First-principles data

At the r²SCAN level, Ti3GeO [Cmcm, no. 63] shows a mean atomic volume of 13.3 A^3/atom. At the r²SCAN level, RbWSbO6 [Ima2] shows a mean atomic volume of 15.2 A^3/atom. At the r²SCAN level, Pt3B2 [R-3c, no. 167] shows a mean atomic volume of 12.3 A^3/atom. According to r²SCAN, Cu3GaS4 [P3m1, no. 156] has a mean atomic volume of 17.8 A^3/atom. According to r²SCAN, LuY2Ga3O9 [P63cm] has a mean atomic volume of 12.1 A^3/atom. Experimentally, V5Ge3 (P63/mcm) has a volume of 14.23 Å³/atom (diffraction). According to r²SCAN, V5Ge3 [P63/mcm] has a mean atomic volume of 14.3 A^3/atom. According to r²SCAN, V5Se2S6 [C2/m, no. 12] has a mean atomic volume of 18.3 A^3/atom. At the HSEsol level, Li4MgPtS4 [C2/m, no. 12] shows a mean atomic volume of 17.5 A^3/atom. According to r2SCAN+rVV10, B3 beryllium sulphide has a mean atomic volume of 14.4 A^3/atom. At the r²SCAN level, BeGaB [F-43m, no. 216] shows a mean atomic volume of 10.3 A^3/atom. According to r²SCAN, Zr3O2 [R-3c, no. 167] has a mean atomic volume of 14.4 A^3/atom. As measured, WSi2 (I4/mmm) has a volume of 13.48 Å³/atom (diffraction). According to r²SCAN, tungsten silicide [C222, no. 21] has a mean atomic volume of 13.4 A^3/atom.